{"compound": "tetragonal Sr2CuO2F2", "space_group": "No. 139", "method": "WC", "lowest optical phonon frequency at Γ (imaginary shown as negative) [cm^-1]": 130.4}
{"compound": "tetragonal SrRhZn", "space_group": "No. 129", "method": "LDA", "N(E) within ~0.2 eV of EF [states/eV per atom]": 0.514}
{"compound": "La2Sc4InGa5", "space_group": "I4/mmm", "method": "WC", "N(E) within ~0.4 eV of EF [states/eV per atom]": 0.632}
{"compound": "CaGeF6", "space_group": "Fm-3m", "method": "PET-MAD-S 1.6+D3(BJ) (machine-learned potential)", "cell volume per atom [Å³ per atom]": 16.4}
{"compound": "tetragonal ZnInSn", "space_group": "No. 129", "method": "rev-vdW-DF2", "calculated band gap [eV]": 0.00}
{"compound": "tetragonal SrAgZnSi2", "space_group": "No. 119", "method": "HSE06", "compression modulus [GPa]": 71}
{"compound": "monoclinic Li2YSbTe2Se2", "space_group": "No. 10", "method": "r²SCAN", "average distance d_avg from Te to the 6 nearest atoms [angstrom]": 2.978, "average distance d_avg from Se to the 6 nearest atoms [angstrom]": 2.978}
{"compound": "NiAs-type niobium(II) sulfide", "system": "-1% strain applied along the [1-100] axis", "method": "PBEsol", "N(E) within ~0.2 eV of EF [states/eV per atom]": 0.650, "mean carrier speed at the Fermi energy [10⁵ m/s]": 5.241, "strain energy Es [meV atom⁻¹]": 0.756, "uniaxial tensile stress (negative in compression) [GPa]": -1.750}
{"compound": "tetragonal LuGa2Ge2", "space_group": "No. 139", "method": "HISS", "calculated band gap [eV]": 0.00}
{"compound": "MoWO6", "space_group": "P-1", "method": "BEEF-vdW", "directionally averaged hole effective mass (harmonic mean) [m₀]": 2.497, "enthalpy of mixing ΔH_mix from the P21/c end members WO3 and MoO3 [meV atom⁻¹]": 8.587}
{"compound": "orthorhombic ZrRuPtZn", "space_group": "No. 47", "method": "rev-vdW-DF2", "E_form [eV per atom]": -0.67}
{"compound": "tetragonal aluminum orthotantalate", "space_group": "No. 88", "method": "evGW@r²SCAN", "calculated smallest direct gap [eV]": 6.142}
{"compound": "tetragonal BNT", "space_group": "No. 99", "lab value": "Bi0.5Na0.5TiO3 (alloy, R3c): static permittivity = 302.6 (ceramic, at 1 kHz)", "method": "r²SCAN+D3(BJ)-ATM", "low-frequency dielectric constant": 34.1}
{"compound": "ZrVN", "space_group": "P3m1", "method": "r²SCAN", "N(E) within ~0.2 eV of EF [states/eV per atom]": 0.471, "mean carrier speed at the Fermi energy [10⁵ m/s]": 2.492, "intraband plasma frequency ωp (isotropic average) [eV]": 2.768, "bare c-axis plasma frequency ωp,c [eV]": 3.142, "orientation-averaged ρλ product [10⁻¹⁶ Ω m²]": 23.51, "in-plane ρ0 × λ (⊥ c) [10⁻¹⁶ Ω m²]": 26.23}
{"compound": "trigonal TiVRuC", "space_group": "No. 164", "method": "r²SCAN", "E_form [eV per atom]": -0.57}
{"compound": "CsCaP", "space_group": "P4/nmm", "system": "+1% biaxial strain in the (001) plane", "method": "r²SCAN", "(001) out-of-plane strain [%]": -0.834}
{"compound": "cubic Fr2MoCuI6", "space_group": "No. 225", "system": "under 1 GPa", "method": "r²SCAN", "remark": "not the ground state; without LO-TO splitting", "top zone-centre optical mode [cm^-1]": 169}
{"compound": "CsCl-type ruthenium monosilicide", "space_group": "No. 221", "system": "-1.2% strain applied along the [111] axis", "method": "PET-OMAD-S (machine-learned potential)", "lowest optical phonon frequency at Γ (imaginary shown as negative) [cm^-1]": 231.4}
{"compound": "tetragonal B4PAsSb2", "space_group": "No. 121", "system": "+1.5% (001) biaxial strain", "method": "PBEsol", "cell volume per atom [Å³ per atom]": 15.4}
{"compound": "Ag2SnSTe2", "space_group": "P3m1", "method": "PBEsol", "remark": "without LO-TO splitting", "top zone-centre optical mode [cm^-1]": 194}
{"compound": "Ca3Zr2TiN6", "space_group": "C2/m", "method": "r²SCAN", "mean bond length between the Ca site and its 6 nearest neighbours [angstrom]": 2.467}
{"compound": "NaLi3ZrSe4", "space_group": "P-43m", "method": "r²SCAN", "cell volume per atom [Å³ per atom]": 27.8}
{"compound": "Fr4Au4Se3S", "space_group": "Imm2", "method": "r²SCAN+rVV10", "cell volume per atom [Å³ per atom]": 35.9}
{"compound": "NbMo", "space_group": "Cmmm", "method": "PBEsol", "cell volume per atom [Å³ per atom]": 16.3}
{"compound": "t-elemental selenium", "system": "+0.8% (11-20) biaxial strain", "lab value": "unstrained Se (P3121): volume = 27.26 Å³/atom (diffraction)", "method": "MACE-MPA-0+D3(BJ) (machine-learned potential)", "cell volume per atom [Å³ per atom]": 28.9}
{"compound": "trigonal TaNbSi3C5", "space_group": "No. 156", "system": "under 3 GPa", "method": "r²SCAN", "remark": "doubtful: the average over energy may be far from the value at the Fermi level itself, and can even change the other way", "N(E) within ~0.2 eV of EF [states/eV per atom]": 0.315}
{"compound": "MnFe2Pd", "space_group": "I4/mmm", "method": "PBEsol", "remark": "not the ground state", "N(E) within ~0.2 eV of EF [states/eV per atom]": 0.837, "mean carrier speed at the Fermi energy [10⁵ m/s]": 3.540, "spin polarisation near the Fermi level [%]": -20.07, "stiffness matrix element C11 [GPa]": 183.4, "stiffness matrix element C12 [GPa]": 199.2, "stiffness matrix element C13 [GPa]": 114.3}
{"compound": "hexagonal Ti5CN4", "space_group": "No. 187", "method": "MACE-MPA-0 (machine-learned potential)", "E_form [eV per atom]": -1.23}
{"compound": "rhombohedral CdPbBr6", "space_group": "No. 148", "method": "DD-r²SCANH", "calculated band gap [eV]": 1.22}
{"compound": "AgPbAlTe3", "space_group": "Cm", "method": "r²SCAN", "cell volume per atom [Å³ per atom]": 34.8}
{"compound": "tialite (dialuminium titanium pentaoxide)", "system": "+0.75% (100) biaxial strain", "method": "DD-r²SCANH", "calculated band gap [eV]": 5.96}
{"compound": "trigonal InGa5Bi6", "space_group": "No. 156", "system": "-3% (0001) biaxial strain", "method": "r²SCAN", "(0001) out-of-plane strain [%]": 2.147}